First-principles data

PBEsol run on ZnSi (R-3m) finished: (ρλ)_c = 5.680 10⁻¹⁶ Ω m²
HSE06 run on tetragonal In6AlAs7 (I-4m2), constrained to the In6AlP7 lattice finished: theoretical smallest direct gap = 1.260 eV
LDA+SOC run on tetragonal Li2RaGeSe4 (I-42m) finished: average electron effective mass = 0.40 m_e
PBEsol run on tetragonal LaEr2In (P4/mmm) (remark: doubtful: the run may have ended in a false, metastable or unconverged electronic or spin state) finished: c = 9.305 angstrom
r2SCAN run on θ-Al2O3 (C2/m) finished: V/N = 9.4 Å^3/atom; vs measured: volume = 9.37 Å³/atom (diffraction)
PBEsol run on monoclinic Ta2FeMo2Ni (C2/m) finished: incompressibility = 253 GPa
B1WC run on BeF2 (I-42d) finished: V/N = 13.3 Å^3/atom; vs measured: BeF2 (P6222): volume = 12.43 Å³/atom (diffraction)
MS-B86bl run on hexagonal NiInBi (P6_3mc) finished: V/N = 22.1 Å^3/atom
HSE06+D3(BJ) run on trigonal ZrSn2S3Se3 (P3m1) finished: formation enthalpy = -0.94 eV per atom
LDA run on orthorhombic Zr4CoCu (Cmmm) finished: formation enthalpy = -0.16 eV per atom
r2SCAN run on monoclinic Li3PSe3S (Cm) finished: static dielectric constant ε0 = 7.3
r²SCAN+rVV10 run on MoO3-II (P21/m), +3% biaxial strain in the (001) plane finished: strain energy per atom = 13.83 meV atom⁻¹, average of the two in-plane principal stresses (tension taken as positive) = 5.602 GPa
PBEsol run on orthorhombic Pt3Zn (Fmmm) finished: density of states within about 0.4 eV of the Fermi energy = 0.970 states/eV per atom
HSE06 run on monoclinic SrPtAs2O8 (C2/m) finished: theoretical smallest direct gap = 3.541 eV
HSE06 run on tetragonal ScGaAlN3 (I4mm), external pressure of 4 GPa finished: theoretical smallest direct gap = 1.950 eV
rSCAN run on cubic VPt (Pm-3m) finished: density of states within about 0.2 eV of the Fermi energy = 1.264 states/eV per atom, highest spin magnetic moment among all atomic sites = 2.082 μ_B
HSE06 run on tetragonal La2Bi (I4/mmm) (remark: without LO-TO splitting) finished: highest phonon wavenumber at q = 0 (without LO–TO splitting) = 114 cm-1
HSE06 run on wolframite-type ScTaO4 (P2/c), +1.5% biaxial strain in the (010) plane finished: theoretical smallest direct gap = 5.643 eV, strain energy per atom = 5.536 meV atom⁻¹, average of the two in-plane principal stresses (tension taken as positive) = 5.055 GPa
MACE-MPA-0 (machine-learned potential) run on tetragonal NbRu2Ni (P4/mmm) finished: Voigt–Reuss–Hill shear modulus = 102.8 GPa, aggregate Young's modulus Y (VRH) = 272.2 GPa, C11 = 361.2 GPa, C12 = 198.4 GPa, C13 = 211.9 GPa, C33 = 347.6 GPa
PBEsol+D3(BJ) run on Cs2MgI3Cl (Immm) finished: highest Γ-point phonon frequency of the simulation cell = 274.8 cm-1, enthalpy of mixing ΔH_mix from the I4/mmm end members Cs2MgCl4 and Cs2MgI4 = -5.104 meV atom⁻¹
rev-vdW-DF2 run on CaLaRu2Sn2 (P4mm), +4.5% biaxial strain in the (001) plane finished: V/N = 26.5 Å^3/atom
PBEsol run on monoclinic TaNbW2C2 (Pm) finished: V/N = 13.0 Å^3/atom
r2SCAN run on cubic Cr2Co (Fd-3m), -1.5% equibiaxial strain in (111) (remark: doubtful: the average over energy may be far from the value at the Fermi level itself, and can even change the other way) finished: density of states within about 0.2 eV of the Fermi energy = 0.915 states/eV per atom
PBEsol run on L12 Fe3Ge, under uniaxial strain of -1% in the [111] direction finished: V/N = 11.4 Å^3/atom; vs measured: unstrained Fe3Ge (P63/mmc): volume = 12.21 Å³/atom (diffraction)